Calculated properties

[mBEEF] CoZr2 in I4/mcm, No. 140: formation energy per atom = -0.26 eV atom⁻¹; vs experiment: formation enthalpy = -79.19 kJ/mol (298 K, direct synthesis calorimetry)
[r²SCAN+SOC] Ti3Mo5 in Cmmm: volume = 15.6 Å3/atom